Computed values

cubic O6 Pb2 Sn1 Ti1 [Fm-3m], +3% [001] uniaxial strain | DFT (PBE) | energy relative to the unstrained cell 6.551 meV/atom | uniaxial stress, positive in tension 5.162 GPa
hexagonal Pd1 Se2 [P63/mmc] | DFT (LDA) | density of states within about 0.2 eV of the Fermi level 0.514 states/eV per atom | energy relative to the Pbca structure 230.6 meV/atom
hexagonal Al1 Bi1 La2 O6 [P-6m2], using the La2YAlO6 cell parameters | DFT (r2SCAN) (remark: doubtful) | mean electron mass 2.76 electron masses
tetragonal Bi1 Ge1 Sb1 Te4 [I-4m2] | PET-MAD-S 1.6 (machine-learned potential) | energy of formation -0.02 eV per atom
orthorhombic Nb1 O4 V1 [Cmmm], biaxial ε_∥ = -2%, (100) plane | AM05 | net moment 0.30 μB per atom
Ag2AuSn [Pmm2], on the lattice of Ag2CuSn | RPBE | density of states within about 0.2 eV of the Fermi level 0.259 states/eV per atom
hexagonal Li2 Zn1 [P6/mmm] | DFT (PBEsol) | lowest optical phonon at the zone centre (negative if imaginary) -64.85 cm⁻¹
trigonal Ga4 S1 Se7 Tl4 [P3m1], at 2 gigapascals | PBE+D3(BJ) | lattice constant a 3.874 Å | lattice constant c 31.28 Å | density 6.869 g/cm³ | mean distance to the nearest neighbour 2.558 Å | mean distance from the Tl site to its 4 nearest neighbours 2.670 Å
orthorhombic Cl3 I3 La2 [Amm2], +1.5% [100] uniaxial strain | PBE+D3(BJ) | lattice constant a 9.592 Å | lattice constant b 4.287 Å | lattice constant c 12.33 Å | density 5.011 g/cm³ | mean distance to the nearest neighbour 3.020 Å | shortest distance from I to its first shell of neighbours 3.256 Å
Se1 Sn1, ultrathin sheet | MS2 | computed smallest direct gap 1.302 eV
hexagonal ZnS | GW (G0W0 from PBEsol) | computed smallest direct gap 3.397 eV [measured: band gap = 3.87 eV]
Mo3PdPt2Si3 [P3m1] | DFT (PBE) | volume 17.6 Å³ per atom
cubic C1 Lu1 Ru3 [Pm-3m] | r2SCAN+SOC | density of states within about 0.2 eV of the Fermi level 0.589 states/eV per atom
RbF, sheet | DFT (PBEsol) | mean in-plane Young's modulus of the sheet 32.28 N/m
orthorhombic Hf1 Ti3 [Imm2], -2.4% [100] uniaxial strain | DFT (PBE) | density of states within about 0.2 eV of the Fermi level 1.053 states/eV per atom | mean Fermi velocity 2.635 10⁵ m/s
hexagonal Al3 C3 La1 [P63/mmc] | DFT (PBEsol) | density of states within about 0.4 eV of the Fermi level 0.181 states/eV per atom
CdZn3S3Se [Pm], +1.5% biaxial strain in the (001) plane, other dimensions held | HSE06@PBE | computed band gap 2.59 eV
wurtzite InN [P63mc], +1% biaxial strain in the (0001) plane | DFT (PBEsol) | strain normal to the (0001) plane -0.822 %
ScRu2 [P63/mmc] | SCAN | density of states within about 0.4 eV of the Fermi level 0.930 states/eV per atom
trigonal C1 Hf1 N1 Ta1 [P3m1] | DFT (LDA) | density of states within about 0.2 eV of the Fermi level 0.670 states/eV per atom | mean Fermi velocity 3.222 10⁵ m/s
delta3-MoN, biaxial ε_∥ = +1%, (0001) plane | DFT (PBE) | energy relative to the unstrained cell 3.461 meV/atom | mean in-plane stress, positive in tension 5.672 GPa
monoclinic Ga1 In2 N4 Y1 [Pm], +2% [001] uniaxial strain | DFT (LDA) | hole mass (harmonic mean over directions) 1.825 m_e
trigonal Ga1 In1 N2 [P3m1] | DFT (PBE) | volume 13.9 Å³ per atom
monoclinic Hg1 Mn1 S1 Se1 [Cm] | TPSS | net moment 0.00 μB per atom